Compound	Space group	Case	experimental value	Functional	Volume [Å³ per atom]
SrAgAsO<sub>4</sub>	#63	-	-	HSE06	15.3
PbSi3C3Sn	Pm	+2% biaxial strain in the (001) plane	-	LDA	15.3
kesterite CZTSe	-	-2% biaxial strain parallel to (001)	unstrained Cu2ZnSnSe4 (I-42m): volume = 22.93 Å³/atom (diffraction)	PBEsol	22.3
TaMoAs<sub>2</sub>	#44	-1% biaxial strain parallel to (100)	-	rSCAN	16.5
TaTe<sub>2</sub>H	#160	-	-	SCAN+rVV10	20.5
rock-salt beryllia	-	-	BeO (P63mc): volume = 6.90 Å³/atom (diffraction)	AFQMC	6.0
Ca<sub>2</sub>ZnNi<sub>2</sub>	#71	-	-	vdW-DF-cx	18.6
TiCoAgCu	#99	at a pressure of 6 GPa	-	r2SCAN	13.3
Cd<sub>2</sub>HgS<sub>2</sub>Te	#156	-	-	PET-OMAD-S (machine-learned potential)	27.8
SnSi<sub>4</sub>Ge<sub>2</sub>C	#8	-	-	PBEsol	19.0
Pb2SnSTeSe	Imm2	-	-	MACE-MPA-0 (machine-learned potential)	30.5
TaWSSe3	P3m1	-	-	r2SCAN+D3(BJ)	20.6
In<sub>4</sub>AsBi<sub>3</sub>	#25	-	-	N12	36.0
Li6NCl3	P-3m1	-	-	HSE06	14.1
Cd<sub>2</sub>SnSiP<sub>4</sub>	#121	-	-	r2SCAN+SOC	23.2
MoCu	#123	-	-	LDA	13.0